formula; space group; case; theory; remark; Debye temperature Θ_D from the average sound velocity [K]; lab value
TiMoIr2Co4; Amm2; -; DFT (PBEsol); -; 494.6; -
orthorhombic MoPt3; Pmmn; -; r2SCAN meta-GGA; -; 319.1; -
hexagonal CaYSe2; P6_3/mmc; -; SevenNet-l3i5 (machine-learned potential); -; 256.9; -
rhombohedral NbPd2Au; R-3m; -; r2SCAN meta-GGA; -; 242.4; -
orthorhombic Sn2CSi5; Cmm2; -; SevenNet-0 (machine-learned potential); -; 339.2; -
B2 CuTi; -; -; DFT (PBEsol); -; 354.4; Cu0.5Ti0.5 (alloy, amorphous): Debye temperature 326 K (calorimetric, melt-spun ribbon, from low-temperature T^3 term, pulse calorimetry)
orthorhombic Ba3Ga2Ge2; Immm; -; HSE06 hybrid DFT; -; 226.6; -
orthorhombic Cd5Ir6Al; Immm; -; DFT (PBEsol); -; 270.9; -
rhombohedral Lu2GeSe; R-3m; -; DFT (PBEsol); -; 263.5; -
monoclinic Zr4PbSiN2; P2/m; -; HSE06 hybrid DFT; -; 395.4; -
BaHSeI; P63mc; -; DFT (PBEsol); -; 106.7; -
monoclinic ZrTi2V6; C2/m; constrained to the ZrTi2Nb6 lattice; r2SCAN meta-GGA; -; 195.7; -
monoclinic Ag2CdSnSe2Te2; C2; -; r2SCAN meta-GGA; -; 161.2; -
orthorhombic Zr2NbRh2; Immm; constrained to the Zr2NbCo2 lattice; DFT (PBEsol); -; 308.6; -
monoclinic Pb4Sn2S3Se3; Cm; -; DFT (PBEsol); -; 218.2; -
rhombohedral CsBiS2; R3m; -; HSE06 hybrid DFT; -; 205.7; -
orthorhombic Hf5In3; Cmmm; -; r2SCAN meta-GGA; -; 254.4; -
trigonal Ga2Al4Sb3As3; P3m1; -; GAM; -; 308.2; -
orthorhombic BaZn2Si; Pmmn; -; PET-OMat-S (machine-learned potential); -; 267.1; -
orthorhombic HfMo5; Cmmm; -; HSE06 hybrid DFT; -; 412.9; -
monoclinic SrLaFeSnO6; Pc; -; DFT (PBEsol); not the ground state; 472.3; -
cubic LiMgCoPb; F-43m; constrained to the LiMgPtPb lattice; DFT (PBEsol); -; 259.2; -
rhombohedral HgZn6Se7; R3m; -; r2SCAN meta-GGA; -; 249.0; -
trigonal RbNaPb2P2; P3m1; -; DFT (PBEsol); -; 173.6; -
rhombohedral InGa3Al3As7; R3m; -; DFT (PBEsol); -; 330.4; -
rhombohedral CdZn6Se7; R3m; -; r2SCAN meta-GGA; -; 260.4; -
rhombohedral Ca2AuO2I; R-3m; -; r2SCAN meta-GGA; -; 244.1; -
monoclinic ScMgAg2Au3; C2; -; DFT (PBEsol); -; 204.2; -
NaCl-type SnSe; -; Pmmn before relaxation; r²SCAN+rVV10; -; 257.3; SnSe (Pnma): Debye temperature 189 K (polycrystal, calorimetric, T^3 term of the low-temperature heat capacity)
La3Au3AsP2H3; R3; -; r2SCAN meta-GGA; -; 295.0; -
hexagonal TiPtSi; P-62m; -; DFT (PBEsol); -; 426.1; -
FeSbP; Pmn21; -; r2SCAN meta-GGA; -; 508.1; -